First-principles data

Calculations on Bi4Si3S12 [I-43d, #220] with r2SCAN+rVV10 yield a volume of 25 Å³/atom.
Calculations on the (1 1 2) surface of HfVP [Pnma, #62] with r2SCAN yield a surface energy of 2.3 J/m2.
Calculations on Re3B [P63/mcm, #193] with r2SCAN yield a density of 17.97 g/cm³, a cohesive energy of 7.12 eV/atom and a states at Fermi level of 0.616 per eV per atom. In the lab, Re3B (Cmcm) shows a density of 19.355 g/cm³ (X-ray).
Calculations on Ba2GaTaO6 [Fm-3m, #225] with DD-r2SCANH with spin-orbit coupling yield a calculated band gap of 6.3 eV.
With r2SCAN, we obtain for the (2 1 1) surface of Pt3InN [Pm-3m, #221] (remark: perhaps lowered by a distortion) a surface energy of 0.2 J/m2.
Calculations on Mg11V10O21 [Cm, #8] with HSE06 yield a calculated least direct gap of 3.13 eV.
With revTPSS, we obtain for tetragonal Fe2B [I4/mcm, #140] a volume of 9 Å³/atom. Measurements on it find a volume of 9.24 Å³/atom (diffraction).
With r2SCAN+rVV10, we obtain for the (3 1 0) surface of In3Te2Se [I4/mmm, #139] a work function of 4.3 eV.
Calculations on Cs2TlUCl6 [P21/c, #14] with HSE06 yield a calculated least direct gap of 2.78 eV and a calculated band gap with spin-orbit coupling of 2.20 eV.
Calculations on Pb2MnO4 [P42/mbc] (compare: mixture) with LDA against the same mixture relaxed again yield an energy in LDA above the mixture of its competing phases of 32 meV per atom.
Calculations on LuAu3O6 [C2/m, #12] with r2SCAN yield a shear modulus of 37 GPa and a Young's modulus of 100 GPa.
Calculations on the (01-18) surface of NaHf2TaN4 [R-3m] with r2SCAN yield a work function of 2.6 eV.
Calculations on the (001) surface of CaThB4C4 [P4/mnc] with r2SCAN (remark: on (001), with the saddle 0.08 eV below the gas) yield a barrier to splitting gaseous CH4 in r2SCAN of 0.00 eV.
Calculations on the (0 0 1) surface of HfSe3 [P21/m, #11] with the study of adsorption in HSE06 (starting from r2SCAN+rVV10's structures) yield an adsorption energy of CO by HSE06 of 0.01 eV.
With r2SCAN, we obtain for a neutral Al vacancy in Zr2Al4C5 [R-3m] a change of the net moment by a vacancy of 0.00 μB.
With r2SCAN, we obtain for the (001) surface of TaNb [P42/mmc] a work function of 4.0 eV.
With r2SCAN, we obtain for the (0 1 0) surface of LaDy5Al6O18 [Pmc21, #26] a surface energy of 1.8 J/m2.
Calculations on the (301) surface of Cu8Si [I4/mmm] (slab: large) with r2SCAN yield an adsorption energy of H by r2SCAN of -0.43 eV, an adsorption energy of S by r2SCAN of -1.44 eV and an adsorption energy of H less that of S by r2SCAN of 1.01 eV.
With r2SCAN, we obtain for Lu17Al15O48 [P-1] a density of 8.50 g/cm³, an energy above competing phases of 32 meV/atom and a cohesive energy of 6.90 eV/atom.
With r2SCAN+U, we obtain for Mo7Si15BAsO48 [P1, #1] a calculated band gap of 1.5 eV.
Calculations on the (12-32) surface of Ca6Zr7Ti(BO3)14 [R-3] (on: cation) with r2SCAN yield an adsorption energy of CO on a metal or metalloid ion of -1.16 eV and an adsorption energy of CO on a metal or metalloid ion less that of H2O of -0.14 eV.
Calculations on the (1 0 0) surface of Cu3Ti3O8 [P4332, #212] with r2SCAN (remark: may be polar) yield a surface energy of 0.8 J/m2.
With r2SCAN, we obtain for Zr5CN4 [R-3m] a formation energy of -1.8 eV/atom.
With r2SCAN+rVV10, we obtain for CsNbTe3 [P63/mmc, #194] a density of 5.69 g/cm³, an energy above competing phases of 26 meV/atom, a cohesive energy of 3.78 eV/atom and a states at Fermi level of 0.43 per eV per atom.